First-principles data

We ran PBEsol on Pb substituting for Ga in Na5GaGe2 (space group P21/m) (1 in 4) and found that its average DOS within approximately ±0.4 eV of the Fermi level is 0.216 states/eV per atom.

When monoclinic ordered Sn0.5Si3.5C (space group Cm) is calculated with PET-OMat-S (machine-learned potential), the cell volume per atom is 17.5 Å³/atom.

When trigonal Sc3GaCN (space group P-3m1) is calculated with r2SCAN+SOC, the average DOS within approximately ±0.4 eV of the Fermi level is 0.543 states/eV per atom.

We ran MS1 on the (10-10) surface of Mg6MnGa2 (space group P-62m) (20.8 Å film) (remark: not the ground state) and found that its average DOS within approximately ±0.2 eV of the Fermi level is 0.520 states/eV per atom, its spin polarization around the Fermi energy is -25.51 % and its maximum site-projected spin moment is 3.979 Bohr magnetons.

We ran TASK on rhombohedral LiYPo2 (space group R-3m) and found that its theoretical min. direct gap is 2.865 eV.

When SnGeTe2 (space group Fdd2) is calculated with MACE-MPA-0 (machine-learned potential), the cell volume per atom is 31.0 Å³/atom.

When a neutral Ca monovacancy in orthorhombic calcium copper oxide (CaCuO2) (space group Cmcm) (32-atom supercell) is calculated with PBEsol, the average DOS within approximately ±0.4 eV of the Fermi level is 0.197 states/eV per atom.

We ran MACE-MPA-0 (machine-learned potential) on a (001) slab of orthorhombic manganese iron boride (MnFeB3) (space group Cmcm) (8.8 Å thick) and found that its γ_surf is 2.48 J/m².

We ran r2SCAN+D3(BJ) on a sheet of trigonal ZrP2O6F2 (space group P-3m1) (3-layer) and found that its conduction band minimum below the vacuum level is 3.47 eV.

When orthorhombic Nb2FePtSn2 intermetallic (space group Fdd2) is calculated with r²SCAN, the lattice parameter a is 8.651 Å, the b lattice parameter is 8.652 Å and the c-axis length is 12.12 Å.

We ran SevenNet-l3i5 (machine-learned potential) on a neutral N interstitial in VPt2Pd (space group P4/mmm) (32-atom cell, from the pure elements) and found that its formation energy E_f is 1.31 eV.

When a (100) film of CrRh8 intermetallic (~8 Å slab cut parallel to {110} of the cubic parent structure, with Co occupying the outermost Rh sites) is calculated with PBEsol (remark: doubtful), the vacuum work function is 4.54 eV.

When the (11-20) surface of Zr2S3 (space group R-3) (6.1 Å film) is calculated with r²SCAN, the γ_surf is 0.72 J/m².

We ran MS-PBEl on a neutral Te monovacancy (site 2 of 4) in triclinic hafnium zirconium niobium telluride (HfZr2NbTe8) (space group P-1) (24-atom supercell) and found that its average DOS within approximately ±0.4 eV of the Fermi level is 0.432 states/eV per atom.

We ran r²SCAN on orthorhombic Sc6GaZn intermetallic (space group Amm2) and found that its average DOS within approximately ±0.4 eV of the Fermi level is 1.292 states/eV per atom.

When monoclinic lutetium palladium platinum silicide (Lu4PdPt3Si4) (space group C2) is calculated with r²SCAN, the average DOS within approximately ±0.4 eV of the Fermi level is 0.511 states/eV per atom and the alloy formation enthalpy from the I41md parent compounds LuPtSi and LuPdSi is -0.304 meV/atom.

We ran LDA on Au4Si (space group C2221) and found that its average DOS within approximately ±0.2 eV of the Fermi level is 0.100 states/eV per atom.

When a (010) slab of monoclinic Cd4HgS3Te2 (space group Cm) (8.6 Å thick) is calculated with r²SCAN, the γ_surf is 0.30 J/m².

When a neutral Nb monovacancy (site 3 of 4) in triclinic ordered Ta0.25Nb0.75P (space group P1) (32-site supercell, all Δμ = 0 relative to the elemental phases) is calculated with r²SCAN, the formation energy E_f is 4.79 eV.

When a (100) slab of orthorhombic Ba2SrAg intermetallic (space group Pnma) (12.7 Å thick) is calculated with r²SCAN, the average DOS within approximately ±0.2 eV of the Fermi level is 1.273 states/eV per atom.

When a (110) slab of tetragonal RuIr intermetallic (space group I41/amd) (5.4 Å thick) is calculated with LDA, the average DOS within approximately ±0.2 eV of the Fermi level is 1.230 states/eV per atom.

When orthorhombic tin germanide (Sn5Ge9) (space group Imm2) is calculated with HSE06, the average DOS within approximately ±0.4 eV of the Fermi level is 0.049 states/eV per atom.

When monoclinic AgGaTe2 (silver gallium telluride) (space group P21/c) is calculated with r2SCAN-L, the theoretical E_gap is 0.79 eV. Experiment gives AgGaTe2 (chalcopyrite, I-42d) a band gap of 1.32 eV (298 K, direct).

When a (11-20) slab of hexagonal strontium copper arsenide (SrCuAs) (space group P63/mmc) (8.4 Å thick) is calculated with r2SCAN+SOC (remark: doubtful: it includes the strain energy of another functional's geometry), the γ_surf is 0.94 J/m².

When a sheet of SnGe5S4Se8 is calculated with WC (remark: doubtful: it includes the strain energy of another functional's geometry), the mixing energy relative to isostructural Sn3S2Se4 and Ge3S2Se4 sheets is 6.481 meV/atom.

We ran MVS on a sheet of MgSn3O4 (space group C2/m) (1 layer) and found that its conduction band minimum below the vacuum level is 2.70 eV.

We ran PBEsol on TaW5As6 (space group Amm2) and found that its cell volume per atom is 15.8 Å³/atom.

When a neutral vanadium monovacancy (site 1 of 2) in monoclinic vanadium molybdenum nitride (V3Mo5N8) (space group P2/m) (32-site supercell, all Δμ = 0 relative to the elemental phases) is calculated with SevenNet-0 (machine-learned potential), the formation energy E_f is 2.24 eV.

When Ir incorporated on the Se sublattice (site 2 of 2) in hexagonal GaSe (gallium selenide) (space group P-6m2) (6.25% Ir-doped) is calculated with r2SCAN+D3(BJ), the theoretical largest E_g near the Fermi energy is 0.894 eV and the theoretical energy gap between occupied and unoccupied states is 0.000 eV. Measurements on undoped GaSe (P-6m2) find a band gap of 2.0 eV (300 K).

When a (100) slab of monoclinic lanthanum gold oxide (LaAuO3) (space group P21/m) (7.6 Å thick) is calculated with HSEsol, the conduction band minimum below the vacuum level is 1.97 eV.

When KNaTl2Cl8 (space group I-4) is calculated with TM (remark: doubtful), the directionally averaged hole effective mass (harmonic mean) is 3.019 mₑ.

When In incorporated on the Al sublattice (7-fold site) in monoclinic Sr3Au2Al7 intermetallic (space group C2/m) (1 in every 21 substituted) is calculated with PBEsol, the substitution energy is 0.05 eV.